Computed values

[PET-OMat-S (machine-learned potential)] orthorhombic CdBiS₂Cl (No. 62): volume per atom = 24.9 A^3/atom [measured: volume = 23.76 Å³/atom (293 K, diffraction)]
[HSE06] SbVSe₄, atomically thin sheet (remark: not the ground state): calculated bandgap = 0.00 eV